[r2SCAN+U+rVV10] H4 N1 O7 V3 (P-1): electrons per atom (filled shells, N 2p) = 4.2, band centre from the valence band top (filled shells, N 2p) = -8.83 eV, electrons per atom (filled shells, H 1s) = 0.4, band centre from the valence band top (filled shells, H 1s) = -8.85 eV, electrons per atom (filled shells, V 3d) = 3.0, band centre from the valence band top (filled shells, V 3d) = -4.30 eV
[DFT (r2SCAN)] manganese rhodium selenide (MnRh5Se8) (F-43m): mean Bader charge (Mn) = 1.06 e, mean Bader charge (Rh) = 0.33 e, mean Bader charge (Se) = -0.34 e
[DFT (r2SCAN)] YMgB5O10 (P21/c): mean electron effective mass = 1.90 m_e
[r2SCAN shifted to the HSE06 gap] sodium strontium protactinium oxide (NaSrPaO4) (Imma): refractive index at 589 nm (along a) = 1.80, refractive index at 589 nm (along b) = 1.69, refractive index at 589 nm (along c) = 1.81
[r2SCAN+U] calcium lanthanum molybdenum oxide (CaLaMo2O8) (I-4): shear modulus = 27.9 GPa, Young's modulus = 76.3 GPa, Poisson ratio = 0.37, density = 5.06 g/cm³, hydrostatic bulk modulus = 95.7 GPa, universal anisotropy index = 5.2
[DFT (r2SCAN)] praseodymium aluminum silicide (PrAl2Si2) (P-3m1): absorption of a small sphere in water (400 to 700 nm) = 11 μm²/μm³, absorption of a small sphere in water (700 to 1350 nm) = 7.1 μm²/μm³
[DFT (r2SCAN)] F1 P1 Sr1 Zn1 (P4/nmm): volume = 18 Å³/atom; vs measured: volume = 18.31 Å³/atom (diffraction)
[DFT (r2SCAN)] intermetallic CaMg4In5 (P4/mmm): interband ε2 (3 eV) = 12, interband ε2 (5 eV) = 1.4
[r2SCAN with spin–orbit coupling] cesium niobium selenide (Cs3NbSe4) (Pnma): valence spin splitting = 0.00 meV, valence spin splitting coefficient α = 0.00 eV Å, conduction spin splitting = 0.00 meV, conduction spin splitting coefficient α = 0.00 eV Å
[DFT (r2SCAN)] intermetallic NbPd6Ga (P4/mmm): reflectance (450 nm) = 64 %, reflectance (550 nm) = 65 %, reflectance (633 nm) = 59 %, reflectance (650 nm) = 59 %
[DFT (r2SCAN)] intermetallic MnFeCo2 (P4/mmm): volume = 11 Å³/atom
[DFT (r2SCAN)] yttrium aluminum silicide (Y4AlSi3) (Pmm2): elastic constant (C44) = 59.6 GPa, elastic constant (C55) = 46.9 GPa, elastic constant (C66) = 92.7 GPa
[DFT (r2SCAN)] intermetallic WMo2Cr (P4/mmm): magnetisation = 0.049 T, spin polarisation at Fermi level = -8 %
[hybrid DFT (HSE06)] cesium cerium bromide (CsCe2Br7) (Pnma): calculated band gap = 4.3 eV
[r2SCAN+rVV10] C13H12Cl3N3Zn (P-1): formation energy = -0.3 eV/atom
[r2SCAN+rVV10] C14H17N3O5 (P-1): electron mass (along a) = 6.7 m_e
[r2SCAN shifted to the HSE06 gap] magnesite (magnesium carbonate): onset of direct absorption at 1 per μm = 7.75 eV, calculated onset above band gap = 0.59 eV, onset of direct absorption at 10 per μm = 8.16 eV, direct absorption at 589 nm = 0.00 per μm, efficiency of an ideal solar cell 0.5 μm thick by direct absorption = 0.0 %
[r2SCAN+U shifted to the HSE06 gap] barium cobalt niobium oxide (BaCoNbO5) (C2/c): refractive index at long wavelengths = 2.18, electronic permittivity = 4.73, refractive index at 589 nm = 2.30, birefringence at long wavelengths = 0.112, birefringence at 589 nm = 0.165, Abbe number = 10
[r2SCAN shifted to the HSE06 gap] ordered Mg2Ge0.5Si0.5 (R-3m): refractive index at long wavelengths = 3.59, electronic permittivity = 12.9, refractive index at 589 nm = 4.59, birefringence at long wavelengths = 0.003, birefringence at 589 nm = 0.003, onset of direct absorption at 1 per μm = 2.20 eV
[DFT (r2SCAN)] intermetallic BaMgAu4Sn2 (R-3m): interband ε2 (0.5 eV) = 49, interband ε2 (0.75 eV) = 85, interband ε2 (1 eV) = 57, interband ε2 (1.25 eV) = 36, interband ε2 (1.5 eV) = 25, interband ε2 (2 eV) = 16
[DFT (r2SCAN)] palladium tin selenide (PdSnSe) (Pca2_1): volume = 21 Å³/atom
[r2SCAN+U shifted to the HSE06 gap] SrTi4O8 (P-1): calculated onset above band gap = 0.12 eV, onset of direct absorption at 10 per μm = 2.32 eV, direct absorption at 589 nm = 6.4 per μm, efficiency of an ideal solar cell 0.5 μm thick by direct absorption = 24.1 %
[DFT (r2SCAN)] intermetallic V8MoRu2 (C2/m): mean Bader basin volume (V) = 11.4 Å³, mean Bader basin volume (Mo) = 18.0 Å³, mean Bader basin volume (Ru) = 19.0 Å³
[DFT (r2SCAN)] intermetallic CaLa2Ru (C2/m): mean Bader basin volume (Ca) = 21.6 Å³, mean Bader basin volume (La) = 34.7 Å³, mean Bader basin volume (Ru) = 37.8 Å³